First-principles data

* Mo<sub>2</sub>WN<sub>3</sub> [Cmc2<sub>1</sub>, #36], at 2.5 GPa: r2SCAN meta-GGA N(E) within ~0.4 eV of E<sub>F</sub> 0.444 states/eV per atom
* Fe<sub>2</sub>Sb [P4/nmm, #129]: rSCAN (remark: not the ground state) N(E) within ~0.4 eV of E<sub>F</sub> 0.788 states/eV per atom, largest local spin magnetic moment μ<sub>spin</sub> 2.795 μ_B
* NbSi<sub>5</sub>C<sub>6</sub> [P3m1, #156]: DFT (PBE) N(E) within ~0.4 eV of E<sub>F</sub> 0.200 states/eV per atom
* ZnMnSeTe [R-3m], no spin: DFT-LDA N(E) within ~0.4 eV of E<sub>F</sub> 1.233 states/eV per atom
* ordered Sn<sub>0.4375</sub>Ge<sub>0.1875</sub>Si<sub>0.375</sub> [Pm, #6], +3% (010) biaxial strain: r2SCAN meta-GGA N(E) within ~0.4 eV of E<sub>F</sub> 0.161 states/eV per atom, elastic strain energy 17.98 meV per atom, average of the two in-plane principal stresses (tension taken as positive) 3.517 GPa
* Ti3Ta2Nb3C4 [P3m1], +3.6% biaxial strain in the (0001) plane: DFT (PBEsol) N(E) within ~0.4 eV of E<sub>F</sub> 0.771 states/eV per atom, elastic strain energy 48.38 meV per atom, average of the two in-plane principal stresses (tension taken as positive) 14.88 GPa
* GaCu<sub>4</sub>AsO<sub>8</sub> [I-4m2, #119]: DFT (PBEsol) N(E) within ~0.4 eV of E<sub>F</sub> 0.305 states/eV per atom, spin polarization near E<sub>F</sub> -6.06 %, largest local spin magnetic moment μ<sub>spin</sub> 0.535 μ_B
* AlB<sub>5</sub>N<sub>3</sub>P<sub>3</sub> [Amm2, #38], at 3 GPa: GFN1-xTB (tight binding) N(E) within ~0.4 eV of E<sub>F</sub> 0.236 states/eV per atom
* Sn<sub>3</sub>Ag<sub>12</sub>Sb [Pmm2, #25], -1.5% strain applied along the [100] axis: r2SCAN meta-GGA (remark: doubtful) N(E) within ~0.4 eV of E<sub>F</sub> 0.241 states/eV per atom
* manganese diboride [P6/mmm, #191], +0.75% (0001) biaxial strain: DFT (PBEsol) N(E) within ~0.4 eV of E<sub>F</sub> 0.267 states/eV per atom, largest local spin magnetic moment μ<sub>spin</sub> 2.150 μ_B, elastic strain energy 1.240 meV per atom, average of the two in-plane principal stresses (tension taken as positive) 4.655 GPa; vs measured: unstrained MnB2 (P6/mmm): ordered moment 2.6 μB (powder, for Mn, neutron diffraction)
* Co4NiSi10 [R-3m], +1.6% biaxial strain in the (10-10) plane: DFT-LDA N(E) within ~0.4 eV of E<sub>F</sub> 0.281 states/eV per atom, elastic strain energy 6.179 meV per atom, average of the two in-plane principal stresses (tension taken as positive) 4.957 GPa
* TeCr<sub>3</sub>O<sub>8</sub> [Pm, #6]: DFT (PBEsol) N(E) within ~0.4 eV of E<sub>F</sub> 0.325 states/eV per atom, spin polarization near E<sub>F</sub> 93.66 %, largest local spin magnetic moment μ<sub>spin</sub> 2.268 μ_B
* PbAgPtMn [P-43m, #215]: DFT (PBE) N(E) within ~0.4 eV of E<sub>F</sub> 0.440 states/eV per atom, spin polarization near E<sub>F</sub> -20.08 %, largest local spin magnetic moment μ<sub>spin</sub> 3.838 μ_B
* Bi<sub>2</sub>Mn<sub>3</sub>Zr<sub>3</sub> [R32, #155], moments aligned ferromagnetically: DFT (PBE) N(E) within ~0.4 eV of E<sub>F</sub> 1.016 states/eV per atom, spin polarization near E<sub>F</sub> -13.35 %, largest local spin magnetic moment μ<sub>spin</sub> 2.739 μ_B
* NbSTe [F-43m, #216]: DFT (PBEsol) N(E) within ~0.4 eV of E<sub>F</sub> 0.669 states/eV per atom
* Al<sub>2</sub>CoRu [P4/mmm, #123], P4/mmm ordering, 67% unlike pairs: DFT (PBE) (remark: doubtful) N(E) within ~0.4 eV of E<sub>F</sub> 0.547 states/eV per atom
* ReW<sub>3</sub>S<sub>8</sub> [Pmm2, #25]: r2SCAN+D3(BJ)-ATM N(E) within ~0.4 eV of E<sub>F</sub> 0.211 states/eV per atom
* ordered Nb<sub>0.25</sub>Ta<sub>0.75</sub>O<sub>2</sub> [P4/mmm, #123]: PBE+rVV10L+U (remark: doubtful) N(E) within ~0.4 eV of E<sub>F</sub> 0.871 states/eV per atom
* CoNb3S6 [P6322], -3% biaxial strain in the (0001) plane: DFT-LDA N(E) within ~0.4 eV of E<sub>F</sub> 0.478 states/eV per atom
* Mo<sub>2</sub>NbTaC<sub>2</sub> [P3m1, #156], P3m1 ordering, 40% unlike pairs: r2SCAN meta-GGA N(E) within ~0.4 eV of E<sub>F</sub> 0.350 states/eV per atom
* VSi<sub>5</sub>C<sub>6</sub> [P-4m2, #115]: revTPSS N(E) within ~0.4 eV of E<sub>F</sub> 0.178 states/eV per atom
* AlTa<sub>3</sub>C<sub>2</sub> [P6<sub>3</sub>/mmc, #194], +3% strain applied along the [0001] axis: DFT (PBEsol) N(E) within ~0.4 eV of E<sub>F</sub> 0.175 states/eV per atom
* MnCuOS [Pm, #6]: DFT (PBEsol) N(E) within ~0.4 eV of E<sub>F</sub> 0.330 states/eV per atom, largest local spin magnetic moment μ<sub>spin</sub> 3.668 μ_B
* V<sub>2</sub>Ti<sub>2</sub>CN [C2/m, #12], (001) in-plane biaxial strain of +1%, no out-of-plane cell relaxation: DFT (PBEsol) N(E) within ~0.4 eV of E<sub>F</sub> 0.638 states/eV per atom, elastic strain energy 3.872 meV per atom, average of the two in-plane principal stresses (tension taken as positive) 5.418 GPa
* In10GaPb [C2]: DFT (PBEsol) N(E) within ~0.4 eV of E<sub>F</sub> 0.472 states/eV per atom
* CoVSi [Pnma, #62]: DFT-LDA (remark: doubtful: the average over energy may be far from the value at the Fermi level itself, and can even change the other way) N(E) within ~0.4 eV of E<sub>F</sub> 0.759 states/eV per atom
* MoCoAl10 [R-3]: DFT (PBEsol) N(E) within ~0.4 eV of E<sub>F</sub> 0.470 states/eV per atom
* TiZr<sub>2</sub>N<sub>3</sub> [C2/m, #12]: DFT (PBE) N(E) within ~0.4 eV of E<sub>F</sub> 0.349 states/eV per atom
* CuRu2P2I2 [F-43m]: DFT (PBEsol) N(E) within ~0.4 eV of E<sub>F</sub> 0.441 states/eV per atom
* Re<sub>4</sub>S<sub>2</sub>SeTe<sub>5</sub> [Pm, #6]: r2SCAN+rVV10 N(E) within ~0.4 eV of E<sub>F</sub> 0.278 states/eV per atom
* LaPt2B [P6222]: r2SCAN meta-GGA N(E) within ~0.4 eV of E<sub>F</sub> 0.296 states/eV per atom
* Mo<sub>3</sub>Ta<sub>2</sub>ZrC<sub>6</sub> [P2/m, #10], +2.4% (001) biaxial strain: DFT (PBE) N(E) within ~0.4 eV of E<sub>F</sub> 0.441 states/eV per atom